1. wurtzite InSb (P6₃mc, hexagonal), relaxed from Cmc2_1: PBE theoretical density 5.377 g/cm^3, average nearest-neighbor distance 2.871 Å, lattice parameter a 4.681 Å, c 7.699 Å, minimum pair distance r_min around In sites 2.871 Å; vs experimental value: InSb (P63mc): a = 4.571, c = 7.522 Å (nanostructure, X-ray diffraction); InSb (cubic, F-43m): density 5.78 g/cm³
2. KLiTe (potassium lithium telluride) (P4/nmm, tetragonal): PBEsol lowest zone-center optical phonon frequency (negative if imaginary) 67.91 1/cm
3. alpha-quartz SiO2 (P3221): PBE0 calculated electronic band gap 8.3 eV; vs experimental value: band gap 9.0 eV (quartz, approximate)
4. HfSnO₄ (hafnium tin oxide) (Pnc2, orthorhombic): WC (remark: doubtful: it includes the strain energy of another functional's geometry) ΔEf -2.7 eV atom⁻¹